Simulation summary

With rMGGAC, we obtain for ordered Cs0.5Na0.5MgSb0.25As0.75 [I4mm, no. 107] a calculated lowest direct bandgap of 2.002 eV. With r2SCAN, we obtain for W2CuPd3 [Pmm2] a mean atomic volume of 14.4 Å³ per atom. With PBEsol, we obtain for Mg2InGa [P4/mmm] a N(E) within ~0.2 eV of EF of 0.377 states/eV per atom. Calculations on Na2Li2BaP2 [R-3m] with PET-OMAD-S (machine-learned potential) yield a ΔHf of -0.66 eV atom⁻¹. With PET-OMat-S (machine-learned potential), we obtain for layered hexagonal MgMoN2 ((11-20) plane strained biaxially by +2.4%, remaining dimensions unchanged) an E_strain of 18.52 meV/atom and a mean in-plane stress σ∥ (positive = tensile) of 12.36 GPa. Calculations on Zn2SnTe4 [I-4, no. 82] with HSE06 yield a C13 of 19.81 GPa, a C33 of 44.65 GPa, a C44 of 23.09 GPa, a νH of 0.239, a polycrystalline longitudinal sound velocity of 3.113 km s⁻¹ and a transverse acoustic velocity vT in polycrystalline form of 1.822 km s⁻¹. Calculations on GeNb3C3Sn [R3m, no. 160] with r2SCAN (remark: without LO-TO splitting) yield a highest Γ-point phonon frequency of 623 cm⁻¹. Calculations on BSb [R-3m, no. 166] with TASK yield a N(E) within ~0.2 eV of EF of 0.026 states/eV per atom. Calculations on Mn3BiI3 [Pm, no. 6] (lattice fixed to that of Zn3BiI3) with PBEsol yield a net magnetic moment μ of 2.07 μ_B/atom. Calculations on Pb3SnTe4 [R-3m, no. 166] with BEEF-vdW (remark: doubtful: it includes the strain energy of another functional's geometry) yield a ΔHf of -0.38 eV atom⁻¹. Calculations on Lu3As2S [P-3m1, no. 164] with revTPSS (remark: doubtful: the cell may not be fully relaxed) yield a N(E) within ~0.2 eV of EF of 0.214 states/eV per atom. Calculations on YSeO3F [P21/m] (+0.75% uniaxial strain along [100]) with GW (G0W0@r2SCAN) yield a calculated band gap of 6.62 eV. Calculations on Cr2Ga [I4/mmm] with PET-OMat-S (machine-learned potential) yield a bulk modulus B0 of 131 GPa. Calculations on SbInO3 [Pna21] with r2SCAN yield a calculated band gap of 2.87 eV. With PBEsol, we obtain for WFe2 [Fd-3m, no. 227] a mean atomic volume of 11.8 Å³ per atom. With SCAN, we obtain for AuInS2 [I-42d, no. 122] (remark: doubtful: it includes the strain energy of another functional's geometry) a ΔHf of -0.37 eV atom⁻¹. Calculations on BeCd3S4 [I-42m] with PBEsol yield a static εr of 9.6. Calculations on InSc2N3 [I-4m2, no. 119] (lattice fixed to that of InGa2N3) with PET-OMat-S (machine-learned potential) yield a wavenumber of the lowest-lying optical phonon at the Brillouin zone centre (negative if imaginary) of 98.61 cm⁻¹. With PBEsol, we obtain for cuprite (Cu2O) (uniaxial strain ε = +0.75% along [111]) (remark: without LO-TO splitting) a highest Γ-point phonon frequency of 654 cm⁻¹. In experiments on unstrained Cu2O (cuprite, Pn-3m), the highest zone-centre phonon is 605 cm⁻¹ (single crystal, infrared reflectance with Kramers-Kronig transformation). Calculations on PbCdSn2Te4 [P2/m, no. 10] (uniaxial strain ε = -2.4% along [001]) with PET-OMat-S (machine-learned potential) yield a mean atomic volume of 32.3 Å³ per atom. With rVV10, we obtain for PN2Cl5 [P1] a volumetric mass density of 1.919 g cm⁻³, a mean nearest-neighbour distance of 1.849 Å, a length of lattice vector a of 5.837 Å, a lattice parameter b of 5.963 Å, a cell parameter along the c axis of 6.325 Å and an avg. 1NN shell distance (Cl site) of 2.108 Å. With r2SCAN, we obtain for Lu2Pd2PBiO2 [P4mm, no. 99] a wavenumber of the lowest-lying optical phonon at the Brillouin zone centre (negative if imaginary) of 34.34 cm⁻¹. Calculations on wurtzite HgTe [P6_3mc, no. 186] with SevenNet-l3i5 (machine-learned potential) yield an ω_max(Γ) of the simulation cell of 126.3 cm⁻¹. Calculations on CaTaNO2 [I4/mcm] with BLYP yield a conduction-band effective mass of 0.36 m₀. With MACE-MPA-0+D3(BJ) (machine-learned potential), we obtain for Cd3ZnO4 [P-43m] (-0.5% biaxial strain in the (110) plane) an E_strain of 0.276 meV/atom and a mean in-plane stress σ∥ (positive = tensile) of -0.578 GPa. With PET-OMat-S (machine-learned potential), we obtain for LaIrSb [P6_3/mmc, no. 194] (remark: without LO-TO splitting) a highest Γ-point phonon frequency of 191 cm⁻¹. Calculations on Rb2AuCl [R3m] with sX-LDA yield a calculated lowest direct bandgap of 2.864 eV. Calculations on AuAlSe2 [P4_2/m, no. 84] (lattice fixed to that of AgAlSe2) with DD-PBE0+SOC yield a calculated band gap of 4.06 eV. With HSE06+D3, we obtain for Sc4Se3SCl4 [Fmm2] an ω_max(Γ) of the simulation cell of 334.0 cm⁻¹ and an excess enthalpy over a mechanical mixture of Pmmn ScSCl and Pmmn ScSeCl of 3.823 meV/atom. With r2SCAN, we obtain for AuAg4 [I4/m, no. 87] (at 5 gigapascals) a N(E) within ~0.2 eV of EF of 0.246 states/eV per atom. With LDA, we obtain for ordered Cd0.5Zn0.5O [P-4m2, no. 115] an isotropic shear modulus μ (Hill approximation) of 25.59 GPa, a modulus of elasticity (Hill average) of 72.31 GPa, a C11 of 186.7 GPa, a C12 of 90.22 GPa, a C13 of 132.5 GPa and a C33 of 169.8 GPa. With MS-PBEl, we obtain for Cs4Na2Li2TeSe3 [Fmm2] a calculated band gap of 2.77 eV.